{"compound": "Ta2W2Se7Te", "space_group": "P1, triclinic", "system": "uniaxial [001] strain of +1.6%", "method": "r²SCAN+D3(BJ)", "volume [Å³ per atom]": 22}
{"compound": "L12 TaIr3", "space_group": "Pm-3m, cubic", "expt.": "volume = 14.67 Å³/atom (diffraction)", "method": "MS2", "volume [Å³ per atom]": 15}
{"compound": "rocksalt InN", "space_group": "Fm-3m, cubic", "expt.": "InN (P63mc): volume = 15.39 Å³/atom (diffraction)", "method": "PBE", "volume [Å³ per atom]": 13}
{"compound": "InGaNAs", "space_group": "R3m, rhombohedral", "system": "uniaxial [11-20] strain of +3%", "method": "PBEsol", "volume [Å³ per atom]": 19}
{"compound": "InB5N6", "space_group": "Cm, monoclinic", "method": "PET-MAD-S 1.6 (machine-learned potential)", "volume [Å³ per atom]": 8}
{"compound": "Ni3Cu4", "space_group": "C2/m, monoclinic", "method": "PET-OMat-S (machine-learned potential)", "volume [Å³ per atom]": 11}
{"compound": "MoSeTe", "space_group": "P-6m2, hexagonal", "system": "P-6m2 atomic arrangement with 7% mixed pairs", "method": "PET-OMat-S+D3(BJ) (machine-learned potential)", "volume [Å³ per atom]": 22}
{"compound": "SrAl2HfO6", "space_group": "P4/mmm, tetragonal", "method": "r2SCAN", "volume [Å³ per atom]": 10}
{"compound": "NbW3S7Se", "space_group": "P3m1", "method": "rev-vdW-DF2", "volume [Å³ per atom]": 19}
{"compound": "GaAlP2", "space_group": "R3m, rhombohedral", "system": "under an applied pressure of 0.5 GPa", "method": "MACE-MPA-0 (machine-learned potential)", "volume [Å³ per atom]": 21}
{"compound": "HfVO4", "space_group": "P-4m2, tetragonal", "method": "PBEsol", "volume [Å³ per atom]": 10}
{"compound": "vacancy-ordered double perovskite Rb2ZrCl6", "space_group": "Fm-3m, cubic", "expt.": "volume = 29.29 Å³/atom (diffraction)", "method": "r2SCAN", "volume [Å³ per atom]": 29}
{"compound": "ScIn2N3", "space_group": "Cmc2_1, orthorhombic", "system": "uniaxial [001] strain of -0.5%", "method": "PBE", "volume [Å³ per atom]": 15}
{"compound": "MoCrO3S3", "space_group": "Pm, monoclinic", "system": "under an applied pressure of 3 GPa", "method": "vdW-DF2", "volume [Å³ per atom]": 20}
{"compound": "CrSi2-type TaGe2", "system": "-3% equibiaxial strain in (10-10)", "expt.": "unstrained TaGe2 (P6222): volume = 15.79 Å³/atom (diffraction)", "method": "PET-MAD-S 1.6 (machine-learned potential)", "volume [Å³ per atom]": 15}
{"compound": "Pb2GaSbO6", "space_group": "P4/mmm", "method": "PET-MAD-S 1.6 (machine-learned potential)", "volume [Å³ per atom]": 13}
{"compound": "WMoSe3Te", "space_group": "P3m1, trigonal", "system": "uniaxial [0001] strain of -1.6%", "method": "PBE+D3(BJ)", "volume [Å³ per atom]": 21}
{"compound": "TiWGe", "space_group": "P-62m, hexagonal", "method": "PET-OMAD-S (machine-learned potential)", "volume [Å³ per atom]": 15}
{"compound": "Sn4S5Se3", "space_group": "R3m, rhombohedral", "system": "-0.8% equibiaxial strain in (0001)", "method": "LDA", "volume [Å³ per atom]": 23}
{"compound": "AlIn2N3", "space_group": "P-3m1", "method": "PBEsol", "volume [Å³ per atom]": 11}
{"compound": "Gd3WO6Cl3", "space_group": "P6_3/m, hexagonal", "method": "PBE+U", "volume [Å³ per atom]": 15}
{"compound": "Ti2CN", "space_group": "P4/mmm, tetragonal", "system": "+0.5% equibiaxial strain in (100)", "method": "PBE", "volume [Å³ per atom]": 10}
{"compound": "WS2", "space_group": "P6_3/mmc, hexagonal", "expt.": "volume = 17.68 Å³/atom (diffraction)", "method": "LDA", "volume [Å³ per atom]": 17}
{"compound": "Al2Cu", "space_group": "I4/mmm, tetragonal", "system": "under an applied pressure of 3 GPa", "expt.": "Al2Cu (I4/mcm) at ambient pressure: volume = 14.96 Å³/atom (diffraction)", "method": "EAM (force field)", "volume [Å³ per atom]": 13}
{"compound": "Co3Ni3P2As4", "space_group": "Cm, monoclinic", "system": "+0.8% equibiaxial strain in (010)", "method": "PBEsol", "volume [Å³ per atom]": 13}
{"compound": "cubic BaZrO3", "space_group": "Pm-3m", "system": "+0.75% biaxial strain in the (001) plane", "expt.": "unstrained BaZrO3 (Pm-3m): volume = 14.73 Å³/atom (diffraction)", "method": "rigid-ion Morse (force field)", "volume [Å³ per atom]": 15}
{"compound": "monoclinic InGaO3", "system": "-0.8% equibiaxial strain in (001)", "expt.": "unstrained InGaO3 (P63/mmc): volume = 11.42 Å³/atom (diffraction)", "method": "PET-OMAD-S (machine-learned potential)", "volume [Å³ per atom]": 12}
{"compound": "BiCuSeO", "space_group": "P4/nmm, tetragonal", "system": "uniaxial [100] strain of +1.6%", "method": "PBE", "volume [Å³ per atom]": 18}
{"compound": "Nb4CN3", "space_group": "Cmmm", "method": "MACE-MPA-0 (machine-learned potential)", "volume [Å³ per atom]": 11}
{"compound": "Tm2Co3Sn", "space_group": "P6_3/mmc, hexagonal", "method": "PBE", "volume [Å³ per atom]": 17}
{"compound": "InGaP2", "space_group": "P3m1, trigonal", "system": "under an applied pressure of 6 GPa", "method": "vdW-DF2", "volume [Å³ per atom]": 24}
{"compound": "Zn3SeTe2", "space_group": "P3m1, trigonal", "method": "PET-OMAD-S (machine-learned potential)", "volume [Å³ per atom]": 26}